Computed values

PBEsol run on TiWSn₆ (space group C2/m) finished: density of states within about 0.2 eV of the Fermi energy = 0.821 states/eV per atom, electron spin polarization in an energy window around EF = 3.75 %, largest on-site spin moment = 0.237 μ_B
PBE+D3(BJ) run on InNbS₂Se₂ (space group Pm), +0.75% uniaxial strain along [001] finished: density of states within about 0.2 eV of the Fermi energy = 0.249 states/eV per atom, strain-induced change in total energy = 0.210 meV per atom, uniaxial normal stress (compression negative) = 0.435 GPa
LAK run on hexagonal Fe₃Sn, spins ferromagnetic finished: density of states within about 0.2 eV of the Fermi energy = 0.452 states/eV per atom, electron spin polarization in an energy window around EF = -32.99 %, largest on-site spin moment = 2.830 μ_B [measured: Fe3Sn (P63/mmc): ordered moment 2.2 μB (for Fe, saturation magnetisation)]
PBE run on CoAuIn₄ (space group R3̄m), -1.2% biaxial strain in the (10-10) plane finished: density of states within about 0.2 eV of the Fermi energy = 0.591 states/eV per atom, strain-induced change in total energy = 2.190 meV per atom, ⟨σ∥⟩ (tension positive) = -1.312 GPa
PBEsol run on CoIrAl₂ (space group Pmma) finished: density of states within about 0.2 eV of the Fermi energy = 0.426 states/eV per atom
rev-vdW-DF2 run on TiSeTe (space group P6̄m2), +1.5% biaxial strain in the (0001) plane finished: density of states within about 0.2 eV of the Fermi energy = 0.591 states/eV per atom, strain-induced change in total energy = 3.029 meV per atom, ⟨σ∥⟩ (tension positive) = 1.427 GPa
PW91 run on Sn2CGe (space group P3m1) (remark: doubtful) finished: density of states within about 0.2 eV of the Fermi energy = 0.157 states/eV per atom
RPBE run on SnSTe, two-dimensional (2D) nanosheet finished: density of states within about 0.2 eV of the Fermi energy = 0.706 states/eV per atom